Computed values

CaPbHf2O6 (space group Imm2), +2% biaxial strain in the (100) plane; MS2; calculated smallest direct gap: 3.445 eV
NbAlN₂ (space group I4₁/amd); DFT-HSE06; density of states within about 0.2 eV of the Fermi level: 0.169 states/eV per atom
ScAgAlSn (space group Pmmm), on the lattice of ScAgGaSn; DFT-PBEsol; density of states within about 0.2 eV of the Fermi level: 0.344 states/eV per atom; mean Fermi velocity: 7.195 10⁵ m/s; Drude plasma energy (mean over directions): 5.300 eV; resistivity times mean free path, ρλ (mean over directions): 14.05 10⁻¹⁶ Ω m²
CdHgZn2Te4 (space group R3m); DFT-HSE06; calculated smallest direct gap: 1.068 eV
Ba₄Nb₂O₉ (space group P6₃/m); DFT-PBEsol; volume: 17.3 Å³ per atom
TiVMo₂O₆ (space group R3), +2.4% biaxial strain in the (0001) plane; PET-OMat-S (machine-learned potential); energy relative to the unstrained cell: 10.03 meV/atom; mean in-plane stress, positive in tension: 5.685 GPa
SnSi₅ (space group P2/m); DFT-r2SCAN; bulk modulus: 84 GPa
cubic cadmium sulfide (space group F-43m), +2% uniaxial strain along [001], other dimensions held; AM05; calculated band gap: 1.01 eV; vs experiment: unstrained CdS (sphalerite, F-43m): band gap = 2.42 eV (298 K)
Ge2S3 (space group R-3m); r²SCAN+rVV10+SOC; volume: 19.2 Å³ per atom
Ga₄TeSeS₂ (space group Cm), +2% biaxial strain in the (100) plane, other dimensions held; PET-OMAD-S+D3(BJ) (machine-learned potential); lowest optical phonon at the zone centre (negative if imaginary): 55.38 cm⁻¹
CdAl5 (space group P-1); DFT-PBEsol; density: 3.981 g/cm³; mean distance to the nearest neighbour: 2.825 Å; lattice constant a: 2.897 Å; lattice constant b: 4.990 Å; lattice constant c: 7.682 Å; mean distance from the Cd site to its 12 nearest neighbours: 2.938 Å
MoIr₂Cu (space group P4/mmm); HSEsol; density of states within about 0.2 eV of the Fermi level: 0.606 states/eV per atom; mean Fermi velocity: 6.693 10⁵ m/s; shear modulus (Hill average): 144.1 GPa; Young's modulus (Hill average): 371.8 GPa; elastic constant C11: 556.5 GPa; elastic constant C12: 143.9 GPa
TiAgF₆ (space group P-1), +0.5% biaxial strain in the (001) plane; DFT-PBEsol; magnetic moment: 0.12 μB per atom
AuAs (space group Cmcm); SOGGA; density of states within about 0.2 eV of the Fermi level: 0.350 states/eV per atom; mean Fermi velocity: 6.721 10⁵ m/s; Drude plasma energy (mean over directions): 5.250 eV; resistivity times mean free path, ρλ (mean over directions): 15.61 10⁻¹⁶ Ω m²
Hg₂SbI₂ (space group P-1); rVV10; bulk modulus: 18 GPa
BaMgSnSe4 (space group P4/nbm); PET-OMAD-S+D3(BJ) (machine-learned potential); formation energy: -1.10 eV per atom
cubic scandium nitride; optB88-vdW; volume: 11.4 Å³ per atom; vs experiment: volume = 10.94 Å³/atom (diffraction)
SrCaNBr (space group P-3m1), on the lattice of SrCaNI; DFT (LDA); calculated smallest direct gap: 2.117 eV
MoAl (space group Cm); DFT-PBEsol; density of states within about 0.2 eV of the Fermi level: 0.706 states/eV per atom; Drude plasma energy (mean over directions): 2.869 eV; resistivity times mean free path, ρλ (mean over directions): 15.44 10⁻¹⁶ Ω m²
NbWCr₂ (space group Fm-3m); DFT-r2SCAN; volume: 14.1 Å³ per atom
Pb₃GeS₃Se (space group Pmmm); PET-OMAD-S (machine-learned potential); shear modulus (Hill average): 26.54 GPa; Young's modulus (Hill average): 68.76 GPa; Poisson's ratio (Hill average): 0.295; longitudinal speed of sound in a polycrystal: 3.543 km/s; transverse speed of sound in a polycrystal: 1.909 km/s; elastic Debye temperature: 217.6 K
fluorite-type mercuric fluoride; PET-MAD-S 1.6 (machine-learned potential); volume: 14.2 Å³ per atom; vs experiment: volume = 14.17 Å³/atom (diffraction)
BaK₂SnS₂Se₂ (space group C2); DFT-r2SCAN; electron effective mass: 0.39 electron masses
MoAg₂ (space group R-3m); DFT-PBEsol; formation energy: 0.37 eV per atom